Computed values

* SrAs2O6 (space group #162), at 8 GPa: PBE volume 12 A^3/atom
* ZrTa2WC4 (space group #65), (010) biaxial strain, ε_∥ = +3%, ε_⊥ = 0: PBE average nearest-neighbor distance 2.237 Å, shortest bond length from C to its first coordination sphere 2.202 Å, largest C–ligand distance in the first coordination shell 2.369 Å
* GeSi2 (space group P-3m1), -1% biaxial strain in the (0001) plane: GFN1-xTB (tight binding) lowest ω_opt(Γ) (< 0 if imaginary) 59.68 1/cm
* Na3LiZn2S4 (space group #44): PBEsol ΔH_f -0.9 eV/atom
* Ti3Cr3Al2C4 (space group P3m1), on the lattice of Ti3Nb3Al2C4: PBE density of states N(E) averaged over approximately E_F ± 0.4 eV 0.606 states/eV per atom, spin polarization near the Fermi level 35.45 %, largest single-site spin moment (m_max) 1.832 μ_B
* Ta (space group Fm-3m): r2SCAN volume 19 A^3/atom; vs experimental value: Ta (P-421m): volume = 18.41 Å³/atom (diffraction)
* GaAl2N3 (space group #63): PET-OMat-S (machine-learned potential) ΔH_f -1.0 eV/atom
* HfSi2 (space group Fm-3m): PBEsol volume 20 A^3/atom; vs experimental value: HfSi2 (Cmcm): volume = 16.23 Å³/atom (diffraction)
* La2NiGeO6 (space group #123): PET-OMat-S (machine-learned potential) (remark: without LO-TO splitting) ω_max(Γ) 689 1/cm
* NaLiCl2 (space group #123), under biaxial strain of -4.5% in the (001) plane: PBE cell parameter a 3.689 Å, c-axis lattice parameter 5.623 Å, volumetric mass density 2.188 g/cm3, average nearest-neighbor distance 2.609 Å, shortest bond length from Li to its first coordination sphere 2.609 Å, largest Li–ligand distance in the first coordination shell 2.811 Å
* Ca3PSb (space group Pmm2), -1.5% biaxial strain in the (010) plane: r2SCAN+D3(BJ) volume 33 A^3/atom
* alpha-PbO: r2SCAN+D3(BJ) electron effective mass 0.33 m0
* Ge6SiC5 (space group #8), at 8 GPa: PBEsol density of states N(E) averaged over approximately E_F ± 0.4 eV 0.192 states/eV per atom
* ZrSiN2O (space group #9): PBE (remark: doubtful) m_h* (harmonic average over directions) 1.960 m0
* RbAlSiO4 (space group #173): PBE (remark: doubtful) m_h* (harmonic average over directions) 1.937 m0
* willemite-II Si3N4: r2SCAN+D3(BJ) (remark: doubtful: it includes the strain energy of another functional's geometry) ΔE (vs. P63/m phase) 87.77 meV/atom